CaZrCSe (P3m1) | vdW-DF (remark: doubtful) | hole eff. mass (directional harmonic avg.) 2.179 m0
AlInPAs (P3m1), (0001) in-plane biaxial strain of -0.5% | GFN1-xTB (tight binding) | wavenumber of the lowest-lying optical phonon at the Brillouin zone centre (negative if imaginary) 15.14 cm-1
Nb2PdTe6, two-dimensional (2D) nanosheet, biaxial strain ε∥ = +1.5% | PBEsol | DOS near EF (about ±0.2 eV) 0.306 states/eV per atom | strain energy per atom 3.234 meV atom⁻¹ | mean in-plane 2D stress (positive = tensile) 0.986 N/m
Al3GaIn2N6 (Cm), (001) in-plane biaxial strain of -1.5% | PET-OMat-S (machine-learned potential) | average volume per atom 12.2 Å³/atom
VNb2TaO10 (Pm), uniaxial strain ∥ [010]: +1% | HSEsol | computed direct band gap 3.163 eV
Mn5PbSeTe5 (P3m1) | PBE | magnetic moment per atom 2.06 μ_B/atom
Nb2SrBaO6 (Fm-3m) | PBE | DOS near EF (about ±0.2 eV) 0.250 states/eV per atom
W3MoSe8, two-dimensional (2D) nanosheet | PBEsol | VBM depth below vacuum 5.19 eV
AlInB2P4 (R3m) | PET-MAD-S 1.6 (machine-learned potential) | single-crystal elastic constant C44 43.20 GPa | Hill-averaged Poisson ratio 0.266 | calculated Vickers hardness (empirical relation) 8.167 GPa | isotropic aggregate VP 6.946 km/s | shear sound speed (polycrystalline) 3.922 km/s | Debye characteristic temperature from elastic data 505.5 K
NiFe2Bi3O9 (C2/m) | PBE+U | maximum site-projected spin moment 4.210 Bohr magnetons
CuMg3S4 (P-6m2) | PBE | DOS near EF (about ±0.2 eV) 0.655 states/eV per atom | maximum site-projected spin moment 0.001 Bohr magnetons
WVSe4, two-dimensional (2D) nanosheet, at the lattice parameters of MoWSe4 | LDA | magnetic moment per atom 0.00 μ_B/atom
HfSnS4 (P-3m1) | PBE+D3(BJ) (remark: without LO-TO splitting) | maximum zone-center phonon frequency (no LO-TO splitting) 354 cm-1
Cd2SeTe (R3m), -1.5% biaxial strain in the (0001) plane | HSEsol | computed E_gap 0.92 eV
ZnHgSeTe (R3m) | PET-OMAD-S+D3(BJ) (machine-learned potential) (remark: without LO-TO splitting) | maximum zone-center phonon frequency (no LO-TO splitting) 218 cm-1
Ag3BO3 (R32), +2.4% uniaxial strain along [0001] | PET-OMat-S (machine-learned potential) | average volume per atom 14.1 Å³/atom [lab value: unstrained Ag3BO3 (R32): volume 13.59 Å³/atom (diffraction)]
YAgS2 (R-3m) | PET-MAD-S 1.6 (machine-learned potential) | single-crystal elastic constant C44 8.36 GPa | Hill-averaged Poisson ratio 0.388
TaHfSi (Pnma) | PBEsol | average volume per atom 17.2 Å³/atom
ScBN2 (R-3m) | LDA | DOS near EF (about ±0.2 eV) 0.024 states/eV per atom
Mg2CaAs2 (P-3m1), (0001) biaxial strain, ε∥ = +1.6%, ε⊥ = 0 | HSE06@PBE | computed E_gap 1.86 eV
SnGeSiO6 (P2) | WC (remark: doubtful) | hole eff. mass (directional harmonic avg.) 2.754 m0
Ga6NP5 (C222), (001) in-plane biaxial strain of -1.2% | PET-OMat-S (machine-learned potential) | average volume per atom 18.8 Å³/atom
BiMg (P-6m2) | PET-OMAD-S (machine-learned potential) | wavenumber of the lowest-lying optical phonon at the Brillouin zone centre (negative if imaginary) 121.9 cm-1
GaInPSb (Pmm2) | PBEsol | crystallographic density Dx 5.217 g/cc | average nearest-neighbor distance 2.519 angstrom | lattice constant a 4.185 angstrom | b 4.250 angstrom | lattice constant c 6.035 angstrom | mean Sb-site bond distance (CN = 4) 2.689 angstrom